First-principles data

compound & space group & system & functional & remark & result & measured \\
\hline
orthorhombic SiO₂ & Ama2 & -2% biaxial strain in the (100) plane & PBEsol & - & lattice constant a 8.381 Å; lattice constant b 8.683 Å; lattice constant c 4.927 Å; density 2.226 g/cm³; mean distance to the nearest neighbour 1.619 Å; shortest distance from Si to its first shell of neighbours 1.619 Å & unstrained SiO2 (tridymite, orthorhombic): density = 2.27 g/cm³ \\
monoclinic ordered Si₂.₅Ge₀.₅N₄ & Pm & - & PBEsol & - & theoretical band gap 4.00 eV & - \\
hexagonal CsSr₂AsCl₂ & P6̄m2 & +1.5% shear strain between [0001] and [1-100] & PBEsol & without LO-TO splitting & top optical phonon 184 cm⁻¹ & - \\
monoclinic SnMoO₅ & P2₁/m & - & rev-vdW-DF2 & - & lattice constant a 6.534 Å; lattice constant b 3.881 Å; lattice constant c 6.990 Å; density 5.524 g/cm³; mean distance to the nearest neighbour 1.879 Å; β of the conventional cell 91.72 ° & - \\
Se & Pbam & - & LDA & doubtful: it includes the strain energy of another functional's geometry & energy relative to the P3221 structure 74.26 meV/atom & - \\
gamma-GaSe & R3m & -0.75% biaxial strain in the (0001) plane & rVV10 & - & energy relative to the unstrained cell 0.919 meV/atom; mean in-plane stress, positive in tension -0.779 GPa & - \\
Cd3ZnS2Se2 & R3m & -1.5% biaxial strain in the (11-20) plane & Stillinger-Weber (force field) & - & volume 24.2 Å³ per atom & - \\
tetragonal Pb₂TiTaO₆ & P4/mmm & +1.6% uniaxial strain along [110] & LDA & doubtful & net moment 0.00 μB per atom & - \\
Mo2SSe2Te & P3m1 & -0.8% biaxial strain in the (0001) plane & PBE+D3(BJ) & - & lattice constant a 3.270 Å; lattice constant c 12.86 Å; density 7.105 g/cm³; mean distance to the nearest neighbour 2.517 Å; shortest distance from Mo to its first shell of neighbours 2.419 Å; longest distance from Mo to its first shell of neighbours 2.696 Å & - \\
cubic Na₃SbS₄ & - & - & r2SCAN & - & lattice constant a 7.165 Å; density 2.880 g/cm³; mean distance to the nearest neighbour 2.569 Å; shortest distance from S to its first shell of neighbours 2.347 Å; longest distance from S to its first shell of neighbours 2.347 Å & a = 7.191 Å (powder XRD) \\
hexagonal Au₄In & P6̄m2 & - & PET-OMat-S (machine-learned potential) & doubtful: it relaxed to a cell whose proportions differ from the given one's by over 8% & elastic constant C11 88.79 GPa; elastic constant C12 90.70 GPa; elastic constant C13 101.9 GPa; elastic constant C33 175.5 GPa; elastic constant C44 23.10 GPa & - \\
SnPtTe4 & P3m1 & - & HSE06 & - & theoretical band gap 0.00 eV & - \\
Mn2Sb & P4/nmm & no spin & r2SCAN & doubtful: it includes the strain energy of another functional's geometry & energy relative to the ferromagnetic start 662.5 meV per Mn atom & - \\
orthorhombic Ca₄Ni₆O₁₃ & Fmm2 & - & PBE+U & - & energy of formation -1.65 eV per atom & - \\
monoclinic ordered Sn₀.₅Si₀.₅O₂ & P2 & +2.4% biaxial strain in the (010) plane, other dimensions held & PBEsol & - & theoretical smallest direct gap 2.104 eV & - \\
cubic SrClI & F4̄3m & - & PBE & doubtful: the cell is unstable against strain in DFT & elastic constant C11 52.46 GPa; elastic constant C12 13.11 GPa; elastic constant C44 -7.68 GPa & - \\